crystal	space group	case	functional	remark	result	experimental value
mercuric cyanamide	P21/c	-	r²SCAN+rVV10	-	volume 15.1 Å^3/atom	volume = 15.25 Å³/atom (diffraction)
SnSe	P21/m	-	M06-SX	doubtful	electron band mass 0.16 m0	-
hcp Ru	P63/mmc	+0.75% uniaxial strain along [11-20]	EAM (force field)	-	volume 13.7 Å^3/atom	unstrained Ru (P63/mmc): volume = 13.55 Å³/atom (diffraction)
vanadium disilicide	I4/mmm	-	r2SCAN	-	D_calc 4.722 g/cm³; average nearest-neighbor distance 2.547 Å; lattice parameter a 3.119 Å; lattice parameter c 7.745 Å; average distance from the Si site to its 10 nearest neighbors 2.562 Å	VSi2 (hexagonal, P6222): density = 4.5 g/cm³
Sr3Ga2As4	C2/c	(100) biaxial strain, ε = +0.8%	PBEsol	-	calculated minimum direct band gap 0.753 eV	-
B2 PdAl	Pm-3m	(001) biaxial strain, ε = +1.6%	r2SCAN	doubtful: the k-mesh, or the interpolation on it, may be too coarse	D_calc 7.733 g/cm³; average nearest-neighbor distance 2.651 Å; shortest Al–X distance (X in the first shell) 2.651 Å; largest Al–ligand distance in the first coordination shell 2.651 Å; perpendicular strain ε⊥ along the (001) normal -2.343 %	unstrained PdAl (cubic, Pm-3m): density = 7.812 g/cm³ (phase stable above 1128 K, X-ray)
TaV5C4	P4/m	-	SCAN	doubtful: it includes the strain energy of another functional's geometry	ΔHf -0.31 eV/atom	-
Pb2SnTiO6	Fm-3m	-	r2SCAN	-	volume 12.9 Å^3/atom	-
Lu2SnSe	R-3m	-	AM05	-	ΔHf -1.07 eV/atom	-
W2VCo2Si4	P3m1	-	PET-OMat-S (machine-learned potential)	without LO-TO splitting	ω_max(Γ) 403 1/cm	-
Ba2FePtO6	Fm-3m	-	OFR2	-	magnetic moment 0.58 μB per atom	-
HfW2Sn	P21/m	-	PET-OMat-S (machine-learned potential)	-	bulk modulus K 170 GPa	-
Zr3Mo2C2N3	R3m	at 5 GPa	AM05	-	DOS near EF (about ±0.2 eV) 0.441 states/eV per atom	-
Cd2PtSn	Cmc21	-	MACE-MPA-0 (machine-learned potential)	without LO-TO splitting	ω_max(Γ) 139 1/cm	-
Mg2Sn2STe3	P4mm	-	r2SCAN	-	optical absorption threshold at 10 per micron 1.059 eV; R(589 nm) 38.36 %; real part of the complex refractive index at 589 nm 3.560; real part of the complex refractive index at 193 nm 1.435; optical constant k at λ = 193 nm 2.101	-
NbTaGe	P4/nmm	-	PBEsol	doubtful: two programs disagree under PBEsol	optical constant k at λ = 589 nm 2.751	-
thiocarbamide	P21/c	-	rVV10	-	electron band mass 0.73 m0	-
PdGa	Pm-3m	-	MS1	-	calculated E_gap 0.00 eV	-
Heusler Co2FeIn	Fm-3m	-	PET-OMat-S (machine-learned potential)	-	volume 13.3 Å^3/atom	volume = 11.67 Å³/atom (diffraction)
tungsten(IV) selenide	P-6m2	under 2 GPa	DD-r²SCANH	-	calculated E_gap 1.76 eV	WSe2 (P-6m2): optical gap = 1.74 eV (film, 1 layer, 12 K, micro-photoluminescence)
CuCo3Ni2	Amm2	-	HISS	-	magnetic moment 1.29 μB per atom	-
BaIn2O4	R-3m	-	MACE-MPA-0+D3(BJ) (machine-learned potential)	-	min. optical phonon freq. at Γ (imag. as negative) 46.35 1/cm	-
Nb3Ga2	P4/mbm	-	LDA	-	DOS near EF (about ±0.2 eV) 0.396 states/eV per atom	-
kesterite-type Cu2HgSnSe4	-	-	r2SCAN	-	R(589 nm) 31.69 %; real part of the complex refractive index at 589 nm 3.035; optical constant k at λ = 589 nm 1.221; real part of the complex refractive index at 193 nm 2.074; optical constant k at λ = 193 nm 1.735	-
HRhS2	Pmn21	-	PET-MAD-S 1.6+D3(BJ) (machine-learned potential)	-	volume 15.8 Å^3/atom	-
Ba2Lu2Se5	Ima2	-	SevenNet-0 (machine-learned potential)	without LO-TO splitting	ω_max(Γ) 219 1/cm	-
SnGe3C6	I-4m2	-	r2SCAN	-	volume 11.5 Å^3/atom	-
xenon(IV) fluoride	I4/m	under 8 GPa	GLLB-SC	-	calculated E_gap 4.80 eV	-
Mo2TiSe3Te3	Cm	-	r²SCAN+rVV10	-	DOS near EF (about ±0.2 eV) 0.298 states/eV per atom	-
Ni2AgS4	P2/m	(001) biaxial strain, ε = -1.6%	PBEsol	-	volume 16.3 Å^3/atom	-
LiZn2GaS4	I-42m	-	MACE-MPA-0+D3(BJ) (machine-learned potential)	without LO-TO splitting	ω_max(Γ) 426 1/cm	-
C5H6N2O4	P-1	under 1.5 GPa	HSE06+D3	-	lattice parameter a 3.491 Å; b-axis lattice constant 9.639 Å; lattice parameter c 9.907 Å; D_calc 1.771 g/cm³; average nearest-neighbor distance 1.104 Å; shortest C–X distance (X in the first shell) 1.073 Å	-